DFT results

We ran HSE06 on Hg2MgZnSe4 (Fmm2) and found that its cell volume per atom is 27 A^3/atom.
We ran MACE-MPA-0 (machine-learned potential) on ordered CsSrP0.5As0.5 (P4mm) and found that its cell volume per atom is 40 A^3/atom.
We ran HSE06 on Mg4ZnCdO6 (C2) and found that its cell volume per atom is 10 A^3/atom.
When Pb3Cl4Br2 (P-3m1) is calculated with LDA, the cell volume per atom is 28 A^3/atom.
We ran rev-vdW-DF2 on Cu3CdSn2O6 (P4mm) and found that its cell volume per atom is 13 A^3/atom.
When scheelite-type BaMoO4 (I41/a) is calculated with r²SCAN, the cell volume per atom is 17 A^3/atom. In experiments on BaMoO4 (I41/a), the volume is 16.67 Å³/atom (298 K, diffraction).
We ran r2SCAN+rVV10 on Ba3Co (Cmmm) and found that its cell volume per atom is 45 A^3/atom.
We ran SG4 on Pb3BeSSe3 (Cm) and found that its cell volume per atom is 26 A^3/atom.
When InBiS2 (C2/m) is calculated with SevenNet-0 (machine-learned potential), the cell volume per atom is 27 A^3/atom.
When MgZrZn (P4/nmm) is calculated with PBEsol, the cell volume per atom is 19 A^3/atom.
We ran HSE06 on BaLuP2O8 (P-3m1) (ε_biax = -1% in the (0001) plane) and found that its cell volume per atom is 16 A^3/atom.
We ran PET-OMat-S (machine-learned potential) on MnCo4MgAl2 (Pmmm) and found that its cell volume per atom is 12 A^3/atom.
When TaNb5C6 (Amm2) is calculated with PBEsol, the cell volume per atom is 11 A^3/atom.
When BaSi2 (P6/mmm) is calculated with r²SCAN, the cell volume per atom is 25 A^3/atom. Experiment gives BaSi2 (P6/mmm) a volume of 26.87 Å³/atom (diffraction).
We ran MACE-MPA-0 (machine-learned potential) on Ti3IrPt2Si3 (P3m1) and found that its cell volume per atom is 17 A^3/atom.
When LiVPtCd (F-43m) is calculated with TM, the cell volume per atom is 15 A^3/atom.